DFT results

DFT-r2SCAN gives SnGaAu2Ba (space group P4/nmm, tetragonal) a formation energy of -0.63 eV/atom. DFT-r2SCAN gives InRh2Y2 (space group C2/c, monoclinic) a formation energy of -0.83 eV/atom. r2SCAN+rVV10 gives AuBa3 (space group Cmcm, orthorhombic) a formation energy of -0.39 eV/atom. DFT-r2SCAN gives GaRhV (space group P-62m, hexagonal) a formation energy of -0.52 eV/atom. r2SCAN+rVV10 gives Ag2TeI4 (space group I4/m, tetragonal) a formation energy of -0.18 eV/atom. DFT-r2SCAN predicts that Sn2InAuBa (space group I4mm, tetragonal) has a formation energy of -0.58 eV/atom. DFT-r2SCAN predicts that CaSrCl2F2 (space group P4/nmm, tetragonal) has a formation energy of -3.55 eV/atom. DFT-r2SCAN predicts that Ga4Sr2Ba (space group Immm, orthorhombic) has a formation energy of -0.51 eV/atom. r2SCAN+rVV10 gives ScCa2NaCl8 (space group P2/m, monoclinic) a formation energy of -2.58 eV/atom. DFT-r2SCAN gives YAg2 (space group Imma) a formation energy of -0.27 eV/atom. In the lab, YAg2 (I4/mmm) shows a formation enthalpy of -0.2757 eV/atom (high-temperature direct synthesis calorimetry). DFT-r2SCAN gives Pt2Ru (space group Immm, orthorhombic) a formation energy of 0.02 eV/atom. r2SCAN+rVV10 predicts that YNdI6 (space group C2, monoclinic) has a formation energy of -1.62 eV/atom. DFT-r2SCAN gives Au8AgGe2 (space group C2/m, monoclinic) a formation energy of 0.07 eV/atom. DFT-r2SCAN predicts that Sc2MnS4 (space group C2/m, monoclinic) has a formation energy of -1.87 eV/atom. DFT-r2SCAN predicts that Ti2Nb2Mo3 (space group C2/m) has a formation energy of -0.11 eV/atom. DFT-r2SCAN gives MgNiAs (space group R-3m) a formation energy of -0.49 eV/atom.